Simulation summary

LN-type O<sub>3</sub>SnZn, temperature: 300 | Boltzmann equation in the hybrid HSE06 | mean phonon thermal conductivity at room temperature from Boltzmann transport with the HSE06 hybrid functional 7.69 W/mK | lowest principal lattice thermal conductivity (LTC) at room temperature from an HSE06 phonon BTE calculation 7.37 W/mK | κ<sub>L</sub>,max/κ<sub>L</sub>,min at room temperature (HSE06, BTE) 1.13 | mean ratio of phonon linewidth to phonon frequency at room temperature from the Boltzmann equation with HSE06 force constants 2.43 % | κ<sub>C</sub>/(κ<sub>P</sub> + κ<sub>C</sub>) at room temperature (phonon BTE, HSE06) 5.52 %
monoclinic Ge<sub>3</sub>Mn<sub>2</sub>O<sub>8</sub> (C2/m), temperature: 300 | Boltzmann equation in the hybrid HSE06 (remark: without scattering by spins) | mean phonon thermal conductivity at room temperature from Boltzmann transport with the HSE06 hybrid functional 10.75 W/mK | lowest principal lattice thermal conductivity (LTC) at room temperature from an HSE06 phonon BTE calculation 8.04 W/mK | κ<sub>L</sub>,max/κ<sub>L</sub>,min at room temperature (HSE06, BTE) 1.68
chalcopyrite GeP<sub>2</sub>Zn, temperature: 300 | Boltzmann equation in the hybrid HSE06+D3 | mean phonon thermal conductivity at room temperature from Boltzmann transport with the HSE06 hybrid functional 48.74 W/mK | lowest principal lattice thermal conductivity (LTC) at room temperature from an HSE06 phonon BTE calculation 48.73 W/mK | κ<sub>L</sub>,max/κ<sub>L</sub>,min at room temperature (HSE06, BTE) 1.00 | mean ratio of phonon linewidth to phonon frequency at room temperature from the Boltzmann equation with HSE06 force constants 0.57 % | κ<sub>C</sub>/(κ<sub>P</sub> + κ<sub>C</sub>) at room temperature (phonon BTE, HSE06) 0.41 % [expt.: thermal conductivity = 0.35 W/(cm K) (chalcopyrite, single crystal)]
tetragonal AgAsIn<sub>2</sub>Te<sub>2</sub> (I-4m2), temperature: 300 | Boltzmann equation in the hybrid HSE06 | mean phonon thermal conductivity at room temperature from Boltzmann transport with the HSE06 hybrid functional 2.70 W/mK | lowest principal lattice thermal conductivity (LTC) at room temperature from an HSE06 phonon BTE calculation 1.76 W/mK | κ<sub>L</sub>,max/κ<sub>L</sub>,min at room temperature (HSE06, BTE) 1.80 | mean ratio of phonon linewidth to phonon frequency at room temperature from the Boltzmann equation with HSE06 force constants 2.83 % | κ<sub>C</sub>/(κ<sub>P</sub> + κ<sub>C</sub>) at room temperature (phonon BTE, HSE06) 2.79 %
Ag2MgSiTe4 (I-42m), temperature: 300 | Boltzmann equation in the hybrid HSE06 | mean phonon thermal conductivity at room temperature from Boltzmann transport with the HSE06 hybrid functional 1.40 W/mK | lowest principal lattice thermal conductivity (LTC) at room temperature from an HSE06 phonon BTE calculation 1.17 W/mK | κ<sub>L</sub>,max/κ<sub>L</sub>,min at room temperature (HSE06, BTE) 1.30 | mean ratio of phonon linewidth to phonon frequency at room temperature from the Boltzmann equation with HSE06 force constants 3.23 % | κ<sub>C</sub>/(κ<sub>P</sub> + κ<sub>C</sub>) at room temperature (phonon BTE, HSE06) 6.37 %
Ag2ZnSiO4 (Pc), temperature: 300 | Boltzmann equation in the hybrid HSE06 | mean phonon thermal conductivity at room temperature from Boltzmann transport with the HSE06 hybrid functional 0.98 W/mK | lowest principal lattice thermal conductivity (LTC) at room temperature from an HSE06 phonon BTE calculation 0.88 W/mK | κ<sub>L</sub>,max/κ<sub>L</sub>,min at room temperature (HSE06, BTE) 1.20 | mean ratio of phonon linewidth to phonon frequency at room temperature from the Boltzmann equation with HSE06 force constants 7.00 % | κ<sub>C</sub>/(κ<sub>P</sub> + κ<sub>C</sub>) at room temperature (phonon BTE, HSE06) 29.00 %
trigonal O<sub>2</sub>Sc<sub>2</sub>Se (P-3m1), temperature: 300 | Boltzmann equation in the hybrid HSE06 | mean phonon thermal conductivity at room temperature from Boltzmann transport with the HSE06 hybrid functional 11.66 W/mK | lowest principal lattice thermal conductivity κ<sub>lat</sub> at room temperature with the HSE06 hybrid functional 10.26 W/mK | κ<sub>L</sub>,max/κ<sub>L</sub>,min at room temperature (HSE06, BTE) 1.20 | mean ratio of phonon linewidth to phonon frequency at room temperature from the Boltzmann equation with HSE06 force constants 1.50 % | κ<sub>C</sub>/(κ<sub>P</sub> + κ<sub>C</sub>) at room temperature (phonon BTE, HSE06) 1.40 %
rhombohedral LiNbO<sub>3</sub> (R3c), temperature: 300 | Boltzmann equation in the hybrid HSE06 | mean phonon thermal conductivity at room temperature from Boltzmann transport with the HSE06 hybrid functional 4.03 W/mK | lowest principal lattice thermal conductivity (LTC) at room temperature from an HSE06 phonon BTE calculation 3.57 W/mK | κ<sub>L</sub>,max/κ<sub>L</sub>,min at room temperature (HSE06, BTE) 1.39 | mean ratio of phonon linewidth to phonon frequency at room temperature from the Boltzmann equation with HSE06 force constants 3.51 % | κ<sub>C</sub>/(κ<sub>P</sub> + κ<sub>C</sub>) at room temperature (phonon BTE, HSE06) 12.15 % [expt.: thermal conductivity = 4.2 W/(m K) (trigonal, 298 K)]
rhombohedral AlSbSeZn (R3m), temperature: 300 | Boltzmann equation in the hybrid HSE06+D3 | mean phonon thermal conductivity at room temperature from Boltzmann transport with the HSE06 hybrid functional 13.16 W/mK | lowest principal lattice thermal conductivity (LTC) at room temperature from an HSE06 phonon BTE calculation 12.84 W/mK | κ<sub>L</sub>,max/κ<sub>L</sub>,min at room temperature (HSE06, BTE) 1.07 | mean ratio of phonon linewidth to phonon frequency at room temperature from the Boltzmann equation with HSE06 force constants 0.91 % | κ<sub>C</sub>/(κ<sub>P</sub> + κ<sub>C</sub>) at room temperature (phonon BTE, HSE06) 0.50 %
trigonal C<sub>2</sub>K<sub>2</sub>Pd (P-3m1), temperature: 300 | Boltzmann equation in the hybrid HSE06 | mean phonon thermal conductivity at room temperature from Boltzmann transport with the HSE06 hybrid functional 5.63 W/mK | lowest principal lattice thermal conductivity (LTC) at room temperature from an HSE06 phonon BTE calculation 1.80 W/mK | κ<sub>L</sub>,max/κ<sub>L</sub>,min at room temperature (HSE06, BTE) 7.38 | mean ratio of phonon linewidth to phonon frequency at room temperature from the Boltzmann equation with HSE06 force constants 3.60 % | κ<sub>C</sub>/(κ<sub>P</sub> + κ<sub>C</sub>) at room temperature (phonon BTE, HSE06) 4.00 %
orthorhombic Mg<sub>4</sub>SeTe<sub>3</sub> (Pmm2), temperature: 300 | Boltzmann equation in the hybrid HSE06 | mean phonon thermal conductivity at room temperature from Boltzmann transport with the HSE06 hybrid functional 10.85 W/mK | lowest principal lattice thermal conductivity (LTC) at room temperature from an HSE06 phonon BTE calculation 10.19 W/mK | κ<sub>L</sub>,max/κ<sub>L</sub>,min at room temperature (HSE06, BTE) 1.17 | mean ratio of phonon linewidth to phonon frequency at room temperature from the Boltzmann equation with HSE06 force constants 0.79 % | κ<sub>C</sub>/(κ<sub>P</sub> + κ<sub>C</sub>) at room temperature (phonon BTE, HSE06) 0.63 %
monoclinic O<sub>6</sub>Te<sub>2</sub>Th (P2<sub>1</sub>/c), temperature: 300 | Boltzmann equation in the hybrid HSE06 | mean phonon thermal conductivity at room temperature from Boltzmann transport with the HSE06 hybrid functional 1.58 W/mK | lowest principal lattice thermal conductivity (LTC) at room temperature from an HSE06 phonon BTE calculation 1.26 W/mK | κ<sub>L</sub>,max/κ<sub>L</sub>,min at room temperature (HSE06, BTE) 1.45 | mean ratio of phonon linewidth to phonon frequency at room temperature from the Boltzmann equation with HSE06 force constants 2.80 % | κ<sub>C</sub>/(κ<sub>P</sub> + κ<sub>C</sub>) at room temperature (phonon BTE, HSE06) 18.77 %
orthorhombic Cs<sub>2</sub>Mg<sub>3</sub>Te<sub>4</sub> (Ibam), temperature: 300 | Boltzmann equation in the hybrid HSE06 | mean phonon thermal conductivity at room temperature from Boltzmann transport with the HSE06 hybrid functional 0.51 W/mK | lowest principal lattice thermal conductivity (LTC) at room temperature from an HSE06 phonon BTE calculation 0.34 W/mK | κ<sub>L</sub>,max/κ<sub>L</sub>,min at room temperature (HSE06, BTE) 1.87 | mean ratio of phonon linewidth to phonon frequency at room temperature from the Boltzmann equation with HSE06 force constants 3.13 % | κ<sub>C</sub>/(κ<sub>P</sub> + κ<sub>C</sub>) at room temperature (phonon BTE, HSE06) 20.11 %
tetragonal CdMgS<sub>4</sub>Zn<sub>2</sub> (I-42m), temperature: 300 | Boltzmann equation in the hybrid HSE06 | mean phonon thermal conductivity at room temperature from Boltzmann transport with the HSE06 hybrid functional 11.78 W/mK | lowest principal lattice thermal conductivity (LTC) at room temperature from an HSE06 phonon BTE calculation 11.52 W/mK | κ<sub>L</sub>,max/κ<sub>L</sub>,min at room temperature (HSE06, BTE) 1.03 | mean ratio of phonon linewidth to phonon frequency at room temperature from the Boltzmann equation with HSE06 force constants 1.33 % | κ<sub>C</sub>/(κ<sub>P</sub> + κ<sub>C</sub>) at room temperature (phonon BTE, HSE06) 0.91 %
hexagonal Sc<sub>2</sub>SiTe (P6<sub>3</sub>/mmc), temperature: 300, grain: 20 | Boltzmann equation in the hybrid HSE06 (remark: without scattering by electrons; metallic, and in good metals electrons carry most of the heat; the lattice part leaves out scattering by electrons, so may be too high) | mean phonon thermal conductivity at room temperature from Boltzmann transport with the HSE06 hybrid functional 7.56 W/mK | lowest principal lattice thermal conductivity (LTC) at room temperature from an HSE06 phonon BTE calculation 7.31 W/mK | κ<sub>L</sub>,max/κ<sub>L</sub>,min at room temperature (HSE06, BTE) 1.05 | HSE06 mean lattice thermal conductivity κ<sub>lat</sub> at room temperature including boundary scattering in 20 nm grains 3.03 W/mK
orthorhombic Cd<sub>5</sub>SSe<sub>4</sub> (Imm2), temperature: 300 | Boltzmann equation in the hybrid HSE06 | mean phonon thermal conductivity at room temperature from Boltzmann transport with the HSE06 hybrid functional 8.15 W/mK | lowest principal lattice thermal conductivity (LTC) at room temperature from an HSE06 phonon BTE calculation 7.09 W/mK | κ<sub>L</sub>,max/κ<sub>L</sub>,min at room temperature (HSE06, BTE) 1.27 | mean ratio of phonon linewidth to phonon frequency at room temperature from the Boltzmann equation with HSE06 force constants 2.65 % | κ<sub>C</sub>/(κ<sub>P</sub> + κ<sub>C</sub>) at room temperature (phonon BTE, HSE06) 2.25 %
beta-Al<sub>2</sub>O<sub>4</sub>Sr (P6<sub>3</sub>), temperature: 300 | Boltzmann equation in the hybrid HSE06 | mean phonon thermal conductivity at room temperature from Boltzmann transport with the HSE06 hybrid functional 1.68 W/mK | lowest principal lattice thermal conductivity (LTC) at room temperature from an HSE06 phonon BTE calculation 1.47 W/mK | κ<sub>L</sub>,max/κ<sub>L</sub>,min at room temperature (HSE06, BTE) 1.43 | mean ratio of phonon linewidth to phonon frequency at room temperature from the Boltzmann equation with HSE06 force constants 3.24 % | κ<sub>C</sub>/(κ<sub>P</sub> + κ<sub>C</sub>) at room temperature (phonon BTE, HSE06) 46.85 %
monoclinic In<sub>5</sub>P<sub>3</sub>Te<sub>3</sub> (Pc), temperature: 300 | Boltzmann equation in the hybrid HSE06 | mean phonon thermal conductivity at room temperature from Boltzmann transport with the HSE06 hybrid functional 3.13 W/mK | lowest principal lattice thermal conductivity κ<sub>lat</sub> at room temperature with the HSE06 hybrid functional 1.95 W/mK | κ<sub>L</sub>,max/κ<sub>L</sub>,min at room temperature (HSE06, BTE) 2.04 | mean ratio of phonon linewidth to phonon frequency at room temperature from the Boltzmann equation with HSE06 force constants 0.79 % | κ<sub>C</sub>/(κ<sub>P</sub> + κ<sub>C</sub>) at room temperature (phonon BTE, HSE06) 2.39 %
Y2GaSe (Cmcm), temperature: 300, grain: 1 | Boltzmann equation in the hybrid HSE06 (remark: without scattering by electrons; metallic, and in good metals electrons carry most of the heat; the lattice part leaves out scattering by electrons, so may be too high) | mean phonon thermal conductivity at room temperature from Boltzmann transport with the HSE06 hybrid functional 11.03 W/mK | lowest principal lattice thermal conductivity (LTC) at room temperature from an HSE06 phonon BTE calculation 6.15 W/mK | κ<sub>L</sub>,max/κ<sub>L</sub>,min at room temperature (HSE06, BTE) 2.28 | average lattice thermal conductivity at room temperature for a grain size of 1 nm (BTE, HSE06) 0.723 W/mK
Sc2GeTe4 (C2/m), temperature: 300 | Boltzmann equation in the hybrid HSE06 | mean phonon thermal conductivity at room temperature from Boltzmann transport with the HSE06 hybrid functional 0.898 W/mK | lowest principal lattice thermal conductivity (LTC) at room temperature from an HSE06 phonon BTE calculation 0.79 W/mK | κ<sub>L</sub>,max/κ<sub>L</sub>,min at room temperature (HSE06, BTE) 1.33 | mean ratio of phonon linewidth to phonon frequency at room temperature from the Boltzmann equation with HSE06 force constants 6.62 % | κ<sub>C</sub>/(κ<sub>P</sub> + κ<sub>C</sub>) at room temperature (phonon BTE, HSE06) 21.67 %
monoclinic Er<sub>2</sub>O<sub>7</sub>Si<sub>2</sub> (C2/m), temperature: 300 | Boltzmann equation in the hybrid HSE06 | mean phonon thermal conductivity at room temperature from Boltzmann transport with the HSE06 hybrid functional 9.39 W/mK | lowest principal lattice thermal conductivity (LTC) at room temperature from an HSE06 phonon BTE calculation 7.28 W/mK | κ<sub>L</sub>,max/κ<sub>L</sub>,min at room temperature (HSE06, BTE) 1.59 | mean ratio of phonon linewidth to phonon frequency at room temperature from the Boltzmann equation with HSE06 force constants 1.60 % | κ<sub>C</sub>/(κ<sub>P</sub> + κ<sub>C</sub>) at room temperature (phonon BTE, HSE06) 2.40 % [expt.: thermal conductivity = 4.6 W/(m K) (polycrystal, 295 K, steady-state thermoreflectance)]
rhombohedral CaO<sub>3</sub>S (R-3), temperature: 300 | Boltzmann equation in the hybrid HSE06 | mean phonon thermal conductivity at room temperature from Boltzmann transport with the HSE06 hybrid functional 1.99 W/mK | lowest principal lattice thermal conductivity (LTC) at room temperature from an HSE06 phonon BTE calculation 1.81 W/mK | κ<sub>L</sub>,max/κ<sub>L</sub>,min at room temperature (HSE06, BTE) 1.29 | mean ratio of phonon linewidth to phonon frequency at room temperature from the Boltzmann equation with HSE06 force constants 3.33 % | κ<sub>C</sub>/(κ<sub>P</sub> + κ<sub>C</sub>) at room temperature (phonon BTE, HSE06) 25.81 %
spinel Ga<sub>2</sub>O<sub>4</sub>Zn (Fd-3m), temperature: 300, grain: 20 | Boltzmann equation in the hybrid HSE06 | mean phonon thermal conductivity at room temperature from Boltzmann transport with the HSE06 hybrid functional 23.34 W/mK | lowest principal lattice thermal conductivity (LTC) at room temperature from an HSE06 phonon BTE calculation 23.34 W/mK | κ<sub>L</sub>,max/κ<sub>L</sub>,min at room temperature (HSE06, BTE) 1.00 | mean ratio of phonon linewidth to phonon frequency at room temperature from the Boltzmann equation with HSE06 force constants 1.59 % | κ<sub>C</sub>/(κ<sub>P</sub> + κ<sub>C</sub>) at room temperature (phonon BTE, HSE06) 3.17 % | HSE06 mean lattice thermal conductivity κ<sub>lat</sub> at room temperature including boundary scattering in 20 nm grains 5.02 W/mK [expt.: thermal conductivity = 22.1 W/(m K) (single crystal, 295 K, laser flash diffusivity)]
tetragonal EuFMnSb (P4/nmm), temperature: 300 | Boltzmann equation in the hybrid HSE06 (remark: without scattering by spins) | mean phonon thermal conductivity at room temperature from Boltzmann transport with the HSE06 hybrid functional 2.87 W/mK | lowest principal lattice thermal conductivity (LTC) at room temperature from an HSE06 phonon BTE calculation 2.12 W/mK | κ<sub>L</sub>,max/κ<sub>L</sub>,min at room temperature (HSE06, BTE) 1.53